First-principles data

Formula, Symmetry, Theory, Remark, Theoretical bandgap [eV], experiment
C12H16Cl4N2O6Pt, "P-1, No. 2", HSE06, -, 2.61, -
Ce4 O4 S3, "Pbam, No. 55", HSE06, -, 1.11, -
KZr2(PO4)3, R-3c, HSE06, -, 6.29, -
Co3 W1, "P-6m2, No. 187", r²SCAN, -, 0.00, -
RbCdNiCl6, C2, HSE06, -, 1.57, -
palladium monoselenide, "P6_3/mmc, No. 194", HSE06, -, 0.00, "PdSe (B34, P42/m): band gap = 0.2 eV (polycrystal, thermal gap, n-type)"
Ba2 Sb3, "Immm, No. 71", r2SCAN+rVV10, -, 0.00, -
Ge1 Li4 Pd2 Tl1, "P-4m2, No. 115", r²SCAN, -, 0.00, -
Cr2 O13 V4, "P2_1/c, No. 14", HSE06, -, 3.42, "Cr2 O13 V4 (P21/c): band gap = 2.52 eV (film, UV-vis spectroscopy)"
Pt2 Sc2 Zr1, "P4/mbm, No. 127", r²SCAN, -, 0.00, -
Bi1 C1 Y3, "P4/mbm, No. 127", r²SCAN, -, 0.00, -
Ca1 In2 Sb4 Sr2, "C2/m, No. 12", r2SCAN+rVV10, -, 0.00, -
Ag2 Cl8 Mn3, "R-3m, No. 166", r2SCAN+U, -, 3.45, -
Cr1 Rh2 Te4, "C2/m, No. 12", HSE06, -, 0.00, -
Er1 O2 Sc1 Te1, "P2_1/m, No. 11", HSE06, 4f levels left out, 2.09, -
C6H8FeN10O2S2, C2/c, HSE06, -, 0.84, -
FePd5Cu6, Immm, r²SCAN, -, 0.00, -
Ir1 Rh5 Sc2, "Pbam, No. 55", HSE06, -, 0.00, -
Ru1 Si2 Zr2, "P4/mbm, No. 127", r²SCAN, -, 0.00, -
Ag4PoSe, Amm2, HSE06, -, 0.07, -
Cu1 Mg2 Pd2 Zn5, "P4/mbm, No. 127", r²SCAN, -, 0.00, -
Hf1 Mg1 S5 Sr2, "Cmc2_1, No. 36", r²SCAN, -, 1.73, -
C16H48Si8, P-1, HSE06, -, 4.44, -
Br2 Cr1 F1 K1, "P4/mmm, No. 123", HSE06, -, 1.02, -